DFT results

Formula & Symmetry & System & Functional & Remark & Cell volume per atom [Å3/atom] & expt. \\
\hline
Li$_3$Cs$_2$At$_5$ & C2/m & biaxially strained by +1.2% in the (100) plane & optB88-vdW & - & 42.9 & - \\
GaHf$_2$N & P6$_3$/mmc & uniaxial strain ∥ [1$\bar{1}$00]: +0.5% & PET-OMat-S (machine-learned potential) & - & 15.6 & - \\
Bi$_2$TiZr$_3$As$_2$ & P3m1 & - & GGA-PBEsol & - & 21.6 & - \\
ZnSbI & Cmcm & - & vdW-DF3-opt2 & - & 33.7 & - \\
ScAlN2 & P-4m2 & at 1.5 GPa & PET-MAD-S 1.6 (machine-learned potential) & - & 12.3 & - \\
Zn$_2$Ge & Fm$\bar{3}$m & - & HISS & - & 17.8 & - \\
CdSr$_2$Sb$_2$ & Cmc2$_1$ & - & PET-MAD-S 1.6 (machine-learned potential) & - & 33.7 & - \\
ZnLuNi & P$\bar{6}$2m & - & r2SCAN meta-GGA & - & 16.7 & - \\
TiSc$_4$Mg$_3$ & P4/mmm & - & r2SCAN+rVV10+SOC & - & 22.6 & - \\
Ni$_5$V & P$\bar{6}$2m & - & r2SCAN meta-GGA & - & 10.7 & - \\
Hg$_2$CdSe$_3$ & Cmc2$_1$ & - & r2SCAN+D4 & - & 29.0 & - \\
AgCu$_3$Cl$_4$ & I$\bar{4}$2m & biaxially strained by +1.6% in the (001) plane & HSE06 hybrid DFT & - & 22.0 & - \\
GeSiC$_2$ & P$\bar{6}$m2 & uniaxial strain ∥ [11$\bar{2}$0]: +0.5% & GFN1-xTB (tight binding) & - & 18.3 & - \\
Zn7S6Se & R3m & - & r2SCAN+D3(BJ) & - & 19.7 & - \\
ZrSi3CGe3 & Pmm2 & - & r2SCAN meta-GGA & - & 19.6 & - \\
NiPd$_4$ & Fmmm & - & PET-OMat-S (machine-learned potential) & - & 14.5 & - \\
NiCo$_2$Ge$_3$ & C2/m & - & BEEF-vdW & - & 13.2 & - \\
ZnIrNb & P$\bar{6}$2m & - & GGA-PBEsol & - & 15.0 & - \\
InNiCoHf & I$\bar{4}$m2 & - & BEEF-vdW & doubtful & 15.6 & - \\
Zn$_3$PbTeSe$_2$S & Pm & - & MACE-MPA-0 (machine-learned potential) & - & 27.3 & - \\
AuCs$_2$Cl & Fm$\bar{3}$m & - & HSEsol & - & 36.1 & - \\
KPbTlBr6 & P312 & - & HSE06 hybrid DFT & - & 39.3 & - \\
TiZr$_3$O$_8$ & P$\bar{4}$3m & - & SCAN & - & 10.9 & - \\
VS & P-6m2 & - & DFT-LDA & - & 12.5 & VS (P63/mmc): volume 14.21 Å³/atom (diffraction) \\
Al$_3$Rh$_2$Ti & P4/mmm & biaxially strained by +1.5% in the (001) plane & r2SCAN+rVV10 & - & 14.3 & - \\
CGe$_2$Pb$_3$Si$_2$ & Cm & - & HISS & - & 23.8 & - \\
Zn$_2$PdBa & R$\bar{3}$m & biaxially strained by +2.4% in the (0001) plane & GGA-PBEsol & - & 24.0 & - \\
SnNi$_2$O$_4$ & Fd$\bar{3}$m & - & SevenNet-l3i5 (machine-learned potential) & not the ground state & 11.3 & - \\
Au$_2$BrI & P$\bar{4}$2$_1$m & 2 GPa & DFT-LDA & - & 25.7 & - \\
tin triphosphide & Pmm2 & - & MACE-MPA-0 (machine-learned potential) & doubtful: it relaxed to a cell whose proportions differ from the given one's by over 8% & 20.0 & SnP3 (R-3m): volume 20.65 Å³/atom (diffraction) \\
In$_2$PdF$_6$ & Fm$\bar{3}$m & - & r2SCAN meta-GGA & - & 17.3 & - \\
Ba2Rh & P-3m1 & - & SOGGA & - & 39.2 & - \\